Computed values

Compound & Space group & Method & Formation energy [eV per atom] & observed \\
\hline
Li$_{2}$Sn$_{3}$S$_{4}$ & R$\bar{3}$m & r2SCAN+rVV10 & -0.7 & - \\
Cu$_{2}$Ge$_{2}$Te$_{3}$ & P3$_{2}$ & r2SCAN+rVV10 & -0.1 & - \\
GaNbWO$_{6}$ & P$\bar{1}$ & r2SCAN meta-GGA & -2.4 & - \\
BTe$_{2}$O$_{4}$F$_{3}$ & Pc & HSE06+D3 & -1.8 & - \\
YRhOsS$_{5}$ & P6$_{3}$mc & r2SCAN+rVV10 & -0.8 & - \\
SrRu$_{2}$O$_{4}$ & I4$_{1}$/amd & r2SCAN meta-GGA & -1.6 & - \\
ZrNb$_{2}$O$_{5}$ & P$\bar{1}$ & r2SCAN meta-GGA & -3.0 & - \\
zinc-blende ZnS & F$\bar{4}$3m & r2SCAN meta-GGA & -1.0 & formation enthalpy -206 kJ/mol (298 K, thermochemical tables) \\
Sc$_{2}$Ti$_{2}$O$_{7}$ & C2/m & HSE06 hybrid DFT & -3.5 & - \\
rhombohedral Au1 Lu1 Te2 & R-3m & r2SCAN meta-GGA & -0.9 & - \\
tau-Ni$_{23}$B$_{6}$ & - & DFT (PBEsol) & -0.2 & - \\
OsTcTe$_{4}$ & P2$_{1}$/c & r2SCAN meta-GGA & -0.1 & - \\
BiSb2Se5 & P2/c & r2SCAN+rVV10 & -0.3 & - \\
Zn$_{2}$HfSnW$_{2}$O$_{12}$ & P2$_{1}$2$_{1}$2 & r2SCANh & -2.3 & - \\
La12Ni7 & Im-3 & r2SCAN meta-GGA & -0.2 & - \\
SiS2 & Fd-3m & r2SCAN+rVV10 & -0.6 & SiS2 (Ibam): formation enthalpy -250.6 kJ/mol (298 K) \\